Simulation summary

At the MACE-MPA-0 (machine-learned potential) level, AlCdNi6C2 (P4/mmm) (remark: without LO-TO splitting) shows a highest Γ-point phonon frequency of 563 cm-1.

At the LAK level, TaSiC2 (P3m1) (at 3 GPa) shows a density of states within about 0.4 eV of the Fermi energy of 0.266 states/eV per atom.

At the SevenNet-l3i5 (machine-learned potential) level, In2GaAlO6 (Cm) (-3.6% biaxial strain in the (100) plane) shows an E_strain of 18.04 meV atom⁻¹ and a mean in-plane normal stress in the tension-positive convention of -6.661 GPa.

According to HSE06@PBE, cubic ZrO2 (Fm-3m) has a calculated bandgap of 5.32 eV. In experiments on it, the band gap is 5.8 eV (cubic fluorite, indirect).

According to PET-OMAD-S+D3(BJ) (machine-learned potential), In3GaSe3S (P3m1) (-1% biaxial strain in the (0001) plane) has an E_strain of 1.515 meV atom⁻¹ and a mean in-plane normal stress in the tension-positive convention of -0.970 GPa.

At the PBE level, Co3Cd2MgO6 (P3m1) (remark: doubtful) shows a density of states within about 0.4 eV of the Fermi energy of 0.404 states/eV per atom and a spin polarization ratio near the Fermi energy of -86.77 %.

At the PBEsol level, sodium iodide (NaI) (Fm-3m) (+0.8% biaxial strain in the (110) plane) shows a calculated bandgap of 3.55 eV. Measurements on unstrained NaI (Fm-3m) find a band gap of 5.9 eV (at an uncertain temperature).

According to PBE+D3(BJ), SnVTe4 (P2/m) has a formation enthalpy of -0.18 eV per atom.